Computed values

With PBE, we obtain for a (001)-oriented surface of germanium (hydrogen-terminated film, 13.0 Å thick) a surface energy referenced to the bulk and molecular H2 of 0.625 J m⁻².

With r2SCAN+D3(BJ)-ATM, we obtain for a sheet of Bi3SbTe6 (space group Cm) (2-layer stack) (remark: doubtful) an E_vac − E_VBM of 4.97 eV.

Calculations on an As substitutional on Si (As_{Si}) in tantalum disilicide (space group P3_212) (1 in every 18 substituted) with r2SCAN yield an a of 4.790 Å, a c-axis length of 6.574 Å, an average distance from the impurity site to the 14 nearest atoms of 2.876 Å and a ΔV_atom/V_atom of 0.616 %.

Calculations on a (001) film of W2Re (film thickness ~13 Å, {110}-oriented with respect to the parent cubic axes) with PBEsol yield an electron work function of 5.07 eV.

Calculations on O substituting for N (site 2 of 4) in TaNbN2 (space group Pmm2) (1 in 12) with PBEsol yield a ΔE_sub of -0.54 eV.

Calculations on dicopper tin trisulfide (space group Cc) with r2SCAN+rVV10 (remark: doubtful: it includes the strain energy of another functional's geometry) yield a formation energy of -0.48 eV atom⁻¹. When it is measured, the formation enthalpy is -0.4557 eV/atom (powder, measured enthalpy of 2CuS + SnS reaction).

Calculations on spinel cadmium aluminate with HSE06@PBE yield a calculated bandgap energy of 4.22 eV.

Calculations on Sb2Cl3I3 (space group P31m) with PBE yield a calculated bandgap energy of 2.20 eV.

With PBEsol, we obtain for a neutral Sc monovacancy (V_{Sc}) in ScInN2 (space group P4/mmm) (supercell of 32 atoms) (remark: doubtful: the moment doesn't fit the electron count, so bands are partly filled on this k-mesh) a net μ_spin per cell of 1.797 μ_B and a maximum site-projected spin moment of 0.146 μ_B.

Calculations on a (010)-oriented surface of HZO (space group Pc) (t_film = 15.1 Å) with SevenNet-l3i5 (machine-learned potential) yield a surface energy σ of 1.62 J m⁻².

With PBEsol, we obtain for Cd substituting for In (next to 3 In and 11 Li) in Li5In4 (space group P-3m1) (1 in 16) an electronic DOS in a window of about ±0.4 eV centered on the Fermi energy of 0.188 states/eV per atom.

With AM05, we obtain for an Al substitutional on Ga (Al_{Ga}) in IGZO (space group R3m) (1 in every 4 substituted) (remark: doubtful: it includes the strain energy of another functional's geometry) a ΔE_sub of -2.61 eV.

With HSE06, we obtain for a sheet of boron nitride an E_vac − E_VBM of 6.59 eV.

Calculations on a (11-20)-oriented surface of wurtzite beryllium oxide (space group P6_3mc) (t_film = 8.1 Å) with PW91 yield an electron affinity χ of 1.41 eV. Experimentally, BeO (P63mc) has an electron affinity of 1.5 eV.

With LDA, we obtain for a sheet of orthorhombic germanium monosulfide (space group Pnma) (2-layer stack) an E_vac − E_VBM of 5.13 eV. Measurements on GeS (orthorhombic (GeS-type, Pnma)) find an ionisation energy of 5.7 eV (photoemission).

Calculations on WMo2 (space group Fmmm) with PBEsol yield a volume per atom of 15.5 Å³ per atom.

Calculations on a (001)-oriented surface of HfTa2Si6 (space group C222) (t_film = 13.3 Å) with PBE yield an electron work function of 4.15 eV.

With PBE+D3(BJ), we obtain for a sheet of BiSbSe2Te (space group R3m) (3-layer stack) an E_vac − E_VBM of 5.24 eV.

Calculations on InGa2AlO6 (space group R3) with PBEsol yield an a of 5.082 Å and a c-axis length of 13.46 Å.

With PBEsol, we obtain for a (110)-oriented surface of rock-salt zirconium nitride (t_film = 9.7 Å) a surface energy σ of 2.85 J m⁻².

With PET-OMat-S (machine-learned potential), we obtain for Zr2TiPtSi4 (space group Pm) a formation energy of -0.68 eV atom⁻¹.

With PBEsol, we obtain for the (11-20) surface of Ga5P4As (space group R3m) (3.9 Å film) an electron affinity χ of 3.80 eV.

With PET-MAD-S 1.6+D3(BJ) (machine-learned potential), we obtain for a (100)-oriented surface of ZrTiPt2Si2 (space group Pmn2_1) (t_film = 5.8 Å) a surface energy σ of 2.75 J m⁻².

With r2SCAN+rVV10, we obtain for an In substitutional on Ti (In_{Ti}) in SnTiS4 (space group P-3m1) (1 in every 4 substituted) (remark: doubtful) a net μ_spin per cell of 0.001 μ_B and a maximum site-projected spin moment of 0.000 μ_B.

Calculations on a (100)-oriented surface of zirconium titanate (space group Pmn2_1) (t_film = 7.8 Å) with r2SCAN yield a calculated E_g^dir of 4.311 eV. Measurements on bulk ZrTiO4 (alloy, Pbcn) find a band gap of 3.65 eV (diffuse reflectance at room temperature).

With MACE-MPA-0 (machine-learned potential), we obtain for a (0001)-oriented surface of D019 Mg3Sn (t_film = 5.1 Å) a surface energy σ of 0.49 J m⁻².

Calculations on a sheet of Ti3SnS8 (space group P-3m1) (1 layer thick) with r2SCAN+rVV10 yield a cleavage energy E_cl of 0.31 J m⁻².

Calculations on Ir3Te5Se (space group Cm) with r2SCAN yield an electronic DOS in a window of about ±0.4 eV centered on the Fermi energy of 0.215 states/eV per atom and an energy relative to the composition-weighted average of IrTe2 and IrSe2 in their C2/m forms of -5.099 meV/atom.

Calculations on a (11-20)-oriented surface of GaAlN2 (space group R-3m) (t_film = 5.9 Å) with PBEsol yield a surface energy σ of 2.46 J m⁻².

With PBEsol, we obtain for Cd3ZnS3Se (space group Pm) an a of 6.676 Å, a unit-cell parameter b of 4.090 Å and a c-axis length of 7.090 Å.

With SevenNet-l3i5 (machine-learned potential), we obtain for HfZrTi2N4 (space group I4/mmm) a modulus of rigidity (Hill average) of 136.4 GPa, a Young's modulus (Voigt–Reuss–Hill average) of 350.6 GPa, a single-crystal elastic constant C11 of 506.7 GPa, a single-crystal elastic constant C12 of 149.4 GPa, a single-crystal elastic constant C13 of 148.4 GPa and a single-crystal elastic constant C33 of 544.9 GPa.

Calculations on In2AlAs3 (space group Pm) with PBE+D3 (remark: doubtful: the gap is so narrow that the bands may be inverted) yield a CBM effective mass of 0.03 m₀.